First-principles data

3R-AgNiO2 [R-3m]
functional: GGA-PBEsol
mean atomic volume: 11.1 Å³/atom
lab value: volume 11.45 Å³/atom (diffraction)

ordered W<sub>0.5</sub>Mo<sub>0.5</sub>B<sub>4</sub> [#187]
functional: r2SCAN meta-GGA
mean atomic volume: 8.2 Å³/atom

Li2Fe2Mo3O12 [Pbcn]
functional: r²SCAN+U
mean atomic volume: 15.1 Å³/atom
lab value: volume 15.06 Å³/atom (diffraction)

NiPt2 [P63/mmc]
functional: r2SCAN meta-GGA
mean atomic volume: 14.2 Å³/atom

Ni<sub>2</sub>IrGe<sub>3</sub> [#65]
functional: r2SCAN meta-GGA
mean atomic volume: 14.8 Å³/atom

RbSc4TaB8O2 [R-3m]
functional: r²SCAN+rVV10
mean atomic volume: 10.8 Å³/atom

BaMg<sub>4</sub>Te<sub>4</sub>S [#198]
functional: r²SCAN+rVV10
mean atomic volume: 33.4 Å³/atom

BaIn2SiSe2S4 [P1]
functional: HSE06+D3
mean atomic volume: 25.0 Å³/atom

Li<sub>6</sub>Mo<sub>2</sub>Te<sub>3</sub>Se<sub>4</sub> [#149]
functional: r²SCAN+rVV10
mean atomic volume: 21.1 Å³/atom

Ba<sub>2</sub>HfS<sub>5</sub> [#3]
functional: r²SCAN+rVV10
mean atomic volume: 26.9 Å³/atom

HfTe<sub>4</sub> [#11]
functional: r²SCAN+rVV10
mean atomic volume: 33.2 Å³/atom

RaHfSe<sub>3</sub> [#12]
functional: r2SCAN meta-GGA
mean atomic volume: 29.8 Å³/atom

Cs<sub>3</sub>SbO<sub>3</sub> [#198]
functional: r²SCAN+rVV10
mean atomic volume: 26.7 Å³/atom
lab value: volume 27.24 Å³/atom (293 K, diffraction)

Cs2Te2 [Cmce]
functional: r²SCAN+rVV10
mean atomic volume: 48.4 Å³/atom

Ca<sub>16</sub>Si<sub>3</sub>Sb<sub>2</sub>Te<sub>7</sub> [#1]
functional: r²SCAN+rVV10
mean atomic volume: 29.1 Å³/atom

LaHf2N4 [P21/c], no spin
functional: r2SCAN meta-GGA
mean atomic volume: 13.8 Å³/atom

Sn<sub>2</sub>As [#166]
functional: rev-vdW-DF2
mean atomic volume: 26.3 Å³/atom

Sr<sub>2</sub>MgGeO<sub>5</sub> [#46]
functional: r2SCAN meta-GGA
mean atomic volume: 14.0 Å³/atom

InSnTe<sub>2</sub> [#166]
functional: r2SCAN meta-GGA
mean atomic volume: 31.2 Å³/atom

PdCO<sub>3</sub> [#164]
functional: r²SCAN+rVV10
mean atomic volume: 14.7 Å³/atom

Sr26HgO27 [Fm-3m], no spin
functional: r2SCAN meta-GGA
mean atomic volume: 17.1 Å³/atom

Pd7GaAs2 [I4/mmm]
functional: r2SCAN meta-GGA
mean atomic volume: 15.9 Å³/atom

Si<sub>3</sub>As<sub>4</sub> [#215]
functional: HSE06 hybrid DFT
mean atomic volume: 21.5 Å³/atom

WO<sub>3</sub> (tungstic oxide) [#38]
functional: r2SCAN meta-GGA
mean atomic volume: 14.0 Å³/atom
lab value: WO3 (P21/c): volume 13.24 Å³/atom (diffraction)